VSi (Fm$\bar{3}$m); r²SCAN; V/N: 14 Å³ per atom
zinc metatitanate (Imma); rigid-ion Morse (force field) (remark: without LO-TO splitting); highest Γ-point phonon frequency: 840 cm-1
Mg$_{4}$HfSnO$_{8}$ (C2/m); GGA-PBE; theoretical E$_{gap}$: 3.1 eV
InGaAlSb$_{3}$ (Imm2), +1% isotropic strain within the (100) plane; GGA-PBEsol (remark: without LO-TO splitting); highest Γ-point phonon frequency: 312 cm-1
zincblende cadmium selenide (F$\bar{4}$3m), +1.5% biaxial strain parallel to (111), zero out-of-plane strain; PET-OMat-S (machine-learned potential); softest optical mode frequency at q = 0 (negative if unstable): 145.7 cm-1
TiMoN$_{2}$ (P$\bar{6}$), +1.6% biaxial strain parallel to (0001), zero out-of-plane strain; PET-OMat-S (machine-learned potential); strain-induced change in total energy: 10.79 meV per atom; average in-plane stress (tensile positive): 9.697 GPa
In$_{3}$PSb$_{2}$ (I4/mmm), +1.6% [100] uniaxial strain; SevenNet-0 (machine-learned potential); V/N: 27 Å³ per atom
Rb$_{2}$PdC$_{2}$ (P$\bar{3}$m1); PET-MAD-S 1.6+D3(BJ) (machine-learned potential); V/N: 26 Å³ per atom; vs experimental value: volume = 26.30 Å³/atom (diffraction)
WReO6 (P4/mmm); GGA-PBE; V/N: 14 Å³ per atom
PtPb$_{4}$ (P4/nbm), P = 3 GPa; SCAN; theoretical E$_{gap}$: 0.0 eV; vs experimental value: PtPb4 (tetragonal, related to C16, P4/nbm) at ambient pressure: band gap = 0 eV (a metal, no gap)
CoMnFeO4 (C2/c); PBE+U; largest local magnetic moment (spin contribution): 4.290 μB
CsHgBr$_{3}$ (Pm$\bar{3}$m); LDA (remark: doubtful: it includes the strain energy of another functional's geometry); ΔE$_{f}$: -1.3 eV per atom
Pt$_{3}$Cd$_{3}$Sn$_{2}$ (Pm), -2% isotropic strain within the (001) plane; GGA-PBEsol (remark: doubtful); strain-induced change in total energy: 4.994 meV per atom
GeSi$_{7}$ (P$\bar{4}$3m), -1.5% isotropic strain within the (001) plane; GW (G₀W₀@PBE); theoretical E$_{gap}$: 0.7 eV
Pd3Cu3Sn2 (R-3m); GGA-PBE; density of states within about 0.2 eV of the Fermi energy: 0.354 states/eV per atom
TiMoS$_{2}$Te$_{2}$ (P3m1); r²SCAN+D3(BJ); ΔE$_{f}$: -0.8 eV per atom
Cd$_{3}$In$_{2}$GeO$_{8}$ (Cm); GGA-PBE; theoretical lowest direct band-gap energy E$_{dir}$: 0.608 eV
W$_{4}$Se$_{5}$Te$_{3}$ (Cm), -0.8% isotropic strain within the (100) plane; PBE+D3(BJ); maximum distance from Se to its first-shell neighbors: 2.547 angstrom; ε$_{⊥}$ (normal to the (100) plane): 0.338 %
KInHf$_{2}$O$_{6}$ (P4/mmm); GGA-PBEsol (remark: doubtful: the gap is so narrow that the bands may be crossed or inverted); theoretical E$_{gap}$: 0.1 eV
CoNi$_{2}$Al$_{3}$ (P4/mmm), +2% biaxial strain parallel to (001), zero out-of-plane strain; LDA; density of states within about 0.4 eV of the Fermi energy: 0.505 states/eV per atom; spin polarization near E$_{F}$: 2.44 %; largest local magnetic moment (spin contribution): 0.210 μB; strain-induced change in total energy: 10.82 meV per atom; average in-plane stress (tensile positive): 7.286 GPa
silica (P3$_{1}$21), +2.4% isotropic strain within the (0001) plane; LDA; V/N: 13 Å³ per atom; vs experimental value: unstrained SiO2 (P3121): volume = 12.58 Å³/atom (diffraction)
omega-zirconium; r²SCAN; crystallographic density D$_{x}$: 6.547 g/cm3; average nearest-neighbor distance ⟨d$_{NN}$⟩: 2.992 angstrom; lattice constant a: 5.039 angstrom; lattice constant c: 3.156 angstrom; average distance from the Zr site to its first coordination shell: 3.218 angstrom; vs experimental value: density = 6.59 g/cm³ (ω), a = 5.036, c = 3.109 Å (ω, 298 K, metastable, retained after high pressure)
Fe$_{3}$SSe$_{2}$ (P6$_{3}$/mmc); GGA-PBE; density of states within about 0.4 eV of the Fermi energy: 1.092 states/eV per atom; spin polarization near E$_{F}$: -46.70 %; largest local magnetic moment (spin contribution): 2.718 μB; energy relative to the ordered P$\bar{6}$m2 structure: -4.695 meV per atom
PdNi$_{2}$ZnSb$_{4}$ (P2/m), +1.5% isotropic strain within the (100) plane; GGA-PBE; V/N: 20 Å³ per atom